{"compound": "La₂ScAl₃", "space_group": "No. 194", "method": "DFT (r2SCAN)", "magnetic moment per atom [μB/atom]": 0.00}
{"compound": "TiBr₃", "space_group": "No. 63", "expt.": "TiBr3 (R-3): volume 28.21 Å³/atom (diffraction)", "method": "r2SCAN+U+rVV10", "cell volume per atom [Å³/atom]": 28.6}
{"compound": "SrPbLuTaO₆", "space_group": "No. 146", "method": "DFT (r2SCAN)", "high-frequency dielectric constant ε∞ (r2SCAN)": 4.79}
{"compound": "Gd₂MgNi₂", "space_group": "No. 127", "method": "DFT (r2SCAN)", "calculated energy gap [eV]": 0.00}
{"compound": "BaPd₄Se₆", "space_group": "No. 12", "method": "DFT (r2SCAN)", "ΔHf [eV atom⁻¹]": -0.71}
{"compound": "Li₃MnO₂F₂", "space_group": "No. 65", "method": "r2SCAN+U", "ΔHf [eV atom⁻¹]": -2.65}
{"compound": "Hg₂Pd₂Se₃S", "space_group": "No. 1", "system": "start: r²SCAN", "method": "GW (G0W0 from r2SCAN)", "calculated energy gap [eV]": 1.17}
{"compound": "SrRuSi₃", "space_group": "No. 107", "method": "DFT-PBE", "cell volume per atom [Å³/atom]": 18.4}
{"compound": "CsCuO₂", "space_group": "No. 63", "method": "DFT-PBE", "ΔHf [eV atom⁻¹]": -1.00}
{"compound": "TbPt₂Zn", "space_group": "No. 225", "method": "DFT-PBE", "ΔHf [eV atom⁻¹]": -0.81}
{"compound": "Mn2NiCu", "space_group": "Fm-3m", "method": "DFT (r2SCAN)", "largest atomic magnetic moment [μB]": 3.79, "magnetization [T]": 1.97, "absolute DOS spin polarization at EF [%]": 38, "FM stabilisation energy against the most favourable competing order [meV per magnetic atom]": 49.3}
{"compound": "TlUO₃Cl", "space_group": "No. 11", "method": "DFT (r2SCAN)", "calculated energy gap [eV]": 1.96}